Simulation summary

* IGZO (InGaZnO₄) in R3m, #160, (112̄0) face, 6.6 Å thin film: revPBE+D3(BJ) ionisation energy 6.22 eV
* (001)-oriented K₂MgH₂F₂ surface in I4/mmm, #139, 19.9 Å thin film: PBE ionisation energy 4.28 eV
* (0001)-oriented β-silicon nitride surface, 7.3 Å thin film: LDA ionisation energy 6.00 eV
* (112̄0)-oriented CuPt-ordered In₂PAs surface, 6.3 Å thin film: r²SCAN ionisation energy 5.27 eV
* (110)-oriented LaSO surface in Cmce, #64, 10.7 Å thin film: HSE06@PBE ionisation energy 4.23 eV
* InGa2ScN4 in P3m1, (11-20) surface, 5.0 Å film: PBEsol ionisation energy 4.85 eV
* (112̄0)-oriented In₂GaAl₂As₅ surface in R3m, #160, 4.1 Å thin film: PBEsol ionisation energy 5.38 eV
* (112̄0)-oriented Cd₂SSe surface in R3m, #160, 6.3 Å thin film: HSE06@PBE ionisation energy 6.33 eV
* (001)-oriented Ag₄WO₄ surface in I4/mmm, #139, 4.8 Å thin film: PBE ionisation energy 5.24 eV
* wurtzite AlN in P63mc, (10-10) surface, 5.4 Å film: HSE06@PBE ionisation energy 6.59 eV [measured: AlN (P63mc): ionisation energy = 9.5 eV (air-exposed epitaxial film, unchanged after sputter and anneal, synchrotron ARUPS)]
* WMoS₄, two-dimensional structure: HSE06 ionisation energy 6.29 eV
* double perovskite LiBa2ReO6 in Fm-3m, (110) surface, 11.4 Å film: HSE06@PBE ionisation energy 6.71 eV
* stishovite (SiO2) in P42/mnm, (001) surface, 12.1 Å film: r2SCAN+rVV10 ionisation energy 6.97 eV [measured: SiO2 (amorphous): ionisation energy = 9.4 eV]
* (010)-oriented Li₃AuS₂ surface in Ibam, #72, 5.6 Å thin film: HSE06@PBE ionisation energy 4.78 eV
* manganese disulfide (MnS₂) in P1̄, #2, two-dimensional structure, 1-layer slab: LDA+U ionisation energy 6.17 eV
* (010)-oriented LiPbOI surface in C2/m, #12, 10.1 Å thin film: PBEsol ionisation energy 5.74 eV
* lutetium fluoride (LuF₃) in P3̄m1, #164, (101̄0) face, 13.4 Å thin film: HSE06@PBE ionisation energy 11.22 eV
* (112̄0)-oriented In₅As₃Sb₂ surface in R3m, #160, 8.9 Å thin film: PBEsol ionisation energy 4.76 eV
* BiSbSe3 in Pnma, (100) surface, 5.8 Å film: PBE ionisation energy 5.40 eV
* (100)-oriented Ga₃Al₂Sb₅ surface in Imm2, #44, 4.3 Å thin film: HSE06 ionisation energy 5.40 eV
* zinc-blende AlP in F-43m, (110) surface, 7.7 Å film: PBE ionisation energy 5.78 eV
* (100)-oriented In₂GaAs₃ surface in Imm2, #44, 6.3 Å thin film: PBE ionisation energy 4.88 eV
* Ga2AlNP2, (010) film, about 7 Å thick (on the ordered crystal's own axes): SCAN ionisation energy 5.79 eV
* arsenic telluride (As₂Te₃) in C2/m, #12, two-dimensional structure, 3-layer: PBE0@PBE ionisation energy 5.29 eV
* (110)-oriented zinc blende boron phosphide surface, 16.0 Å thin film: r2SCAN+D3(BJ) ionisation energy 5.67 eV
* Al3Sb2P in I-4m2, (100) surface, 4.2 Å film: HSE06 ionisation energy 5.45 eV
* zinc-blende SiGe in F-43m, (110) surface, 6.0 Å film, hydrogen-capped: PBE ionisation energy 4.75 eV
* (112̄0)-oriented In₂GaAsSb₂ surface in P3m1, #156, 9.0 Å thin film: HSE06 ionisation energy 5.10 eV
* molybdomenite (lead selenite), two-dimensional structure, 2-layer: PBE0@PBE ionisation energy 7.12 eV
* (010)-oriented β-TaNO surface, 5.1 Å thin film: r2SCAN+D3(BJ)-ATM ionisation energy 3.26 eV
* alpha-SnSe in Pnma, sheet, 4 layers: r²SCAN ionisation energy 4.55 eV [measured: SnSe (orthorhombic (GeS-type, Pnma)): ionisation energy = 4.92 eV ((100) face, XPS secondary cut-off)]
* Ge3SSeTe in P3m1, (11-20) surface, 9.9 Å film: AM05 ionisation energy 4.65 eV